{"compound": "FeEu2H6", "space_group": "Fm-3m", "system": "+0.5% biaxial strain parallel to (001)", "method": "PBEsol", "volume [Å³/atom]": 10}
{"compound": "Zn6SSe5", "space_group": "P3m1", "method": "PET-OMat-S (machine-learned potential)", "remark": "without LO-TO splitting", "highest zone-center phonon frequency [cm-1]": 303}
{"compound": "Mo5Ta", "space_group": "Cmmm", "method": "r²SCAN+SOC", "density of states within about 0.2 eV of the Fermi level [states/eV per atom]": 0.474}
{"compound": "Ca2NaPO", "space_group": "P4/mmm", "method": "PET-OMAD-S+D3(BJ) (machine-learned potential)", "volume [Å³/atom]": 18}
{"compound": "alpha-SnSe", "method": "r²SCAN+rVV10", "lowest optical phonon at the zone centre (negative if imaginary) [cm⁻¹]": 33.96}
{"compound": "PbCl4", "space_group": "I-42m", "system": "at a pressure of 1.5 GPa", "observed": "PbCl4 (C2/c) at ambient pressure: volume = 30.40 Å³/atom (150 K, diffraction)", "method": "sX-LDA", "volume [Å³/atom]": 26}
{"compound": "Zr3C2", "space_group": "P-3m1", "method": "PBEsol", "density of states within about 0.2 eV of the Fermi level [states/eV per atom]": 0.493, "shear modulus (Hill average) [GPa]": 64.34, "Young's modulus (Hill average) [GPa]": 168.8, "elastic constant C11 [GPa]": 328.4, "elastic constant C12 [GPa]": 97.87, "elastic constant C13 [GPa]": 69.93}
{"compound": "Al3InNP2As", "space_group": "Pm", "method": "HSE06", "calculated band gap [eV]": 0.0}